Computed values

Formula	Symmetry	System	Method	Remark	Result	measured
ZnAgSc₂	Pmma, orthorhombic	(001) biaxial strain, ε∥ = +1.5%, ε⊥ = 0	GGA-PBEsol	-	mean density of states in a window of roughly ±0.2 eV centred on EF 0.892 states/eV per atom; strain-induced change in total energy 4.848 meV atom⁻¹; avg. in-plane stress (+ = tension) 2.763 GPa	-
ZnAg₂SiSe₂Te₂	C2, monoclinic	-	HSE06	-	calculated band-gap energy 1.24 eV	-
ordered Si₀.₅Ge₀.₅O₂	P2₁, monoclinic	-	GGA-PBEsol	-	ΔEf -2.25 eV per atom	-
GaCu₉Sc₂	P4/mmm, tetragonal	-	MACE-MPA-0 (machine-learned potential)	-	ΔEf -0.09 eV per atom	-
Zn₂PtGe	P6₃/mmc, hexagonal	biaxial ε∥ = +3%, (0001) plane	PET-OMat-S (machine-learned potential)	-	strain-induced change in total energy 20.70 meV atom⁻¹; avg. in-plane stress (+ = tension) 6.213 GPa	-
Sn₄Ca₂Eu	Immm, orthorhombic	-	MACE-MPA-0 (machine-learned potential)	without LO-TO splitting	ω_max(Γ) 173 cm-1	-
AuUP₂	I4/mmm, tetragonal	-	GGA-PBEsol	doubtful	maximum local spin moment 0.163 μB	-
MgCd4S4Te	I-4m2	-	HSE06	-	calculated minimum direct band gap 1.624 eV	-
C₈H₉NSe	P1̄, triclinic	-	HSE06+D3	-	atomic volume 10.7 Å³ per atom	-
Ge₂H₆Zn	P2₁/c, monoclinic	-	r²SCAN-L	-	calculated minimum direct band gap 2.976 eV	-
Al₅Ga₂P₇	R3m, rhombohedral	-	HSE06	-	ΔEf -0.67 eV per atom	-
RuZrTi₂N₄	P6̄m2, hexagonal	-	MS-PBEl	-	atomic volume 10.6 Å³ per atom	-
Ni₃CoTa₄Si₄	Pmm2, orthorhombic	-	r²SCAN	-	mass density 9.894 g/cm^3; mean NN distance 2.384 Å; lattice parameter a 3.945 Å; b 3.968 Å; lattice parameter c 11.48 Å; Ta-site bond distance averaged over the first neighbor shell 2.690 Å	-
C₄H₁₁NO₂S	Pmn2₁, orthorhombic	+3.38% shear deformation between [100] and [001]	evGW0@r²SCAN	-	calculated minimum direct band gap 9.834 eV	-
NbLi₃S₂Se₂	Cmm2, orthorhombic	biaxial ε∥ = -1.6%, (100) plane	HSE06	doubtful	me* 1.64 m_0	-
C₆H₁₀N₂₂O₄	P1̄, triclinic	at a pressure of 3 GPa	HSE06+D3(BJ)	-	calculated minimum direct band gap 3.822 eV	-
HgZn₂MgSe₄	I4̄, tetragonal	-	HSE06	-	calculated band-gap energy 1.87 eV	-
RhC₆N₆H₃	P3̄1m, trigonal	in the CoC₆N₆H₃ lattice	r²SCAN	doubtful	hole effective mass (harmonic mean over directions) 2.493 m_0	-
Mn3Fe3PdNi	Cmcm	at 1.5 GPa	GGA-PBEsol	-	mean density of states in a window of roughly ±0.4 eV centred on EF 1.144 states/eV per atom; spin polarization ratio near the Fermi energy 15.20 %; maximum local spin moment 2.902 μB	-
MnTe	F4̄3m, cubic	biaxial ε∥ = -0.75%, (111) plane	GGA-PBEsol	-	mean density of states in a window of roughly ±0.2 eV centred on EF 0.626 states/eV per atom; ⟨vF⟩ 2.083 10⁵ m/s; spin polarization ratio near the Fermi energy -56.24 %; maximum local spin moment 4.246 μB; MAE per atom (> 0 for easy axis) 0.027 meV atom⁻¹; K_MCA (> 0 for an easy axis) 0.141 MJ/m³	unstrained MnTe (hexagonal NiAs type, P63/mmc): ordered moment = 4.8 μB (for Mn, neutron diffraction)
HgPbTe₂	Amm2, orthorhombic	-	rev-vdW-DF2	-	mean density of states in a window of roughly ±0.2 eV centred on EF 0.584 states/eV per atom	-
K₂O	P4₂/mnm, tetragonal	-	DD-PBE0	-	calculated minimum direct band gap 2.804 eV	-
SnAg₂ZnS₄	I222, orthorhombic	-	LDA	-	calculated minimum direct band gap 1.348 eV	-
In2GaAlAs4	P3m1	on the lattice of In2GaAlP4	GGA-PBEsol	-	mean NN distance 2.429 Å; mean As-site bond distance (CN = 4) 2.457 Å	-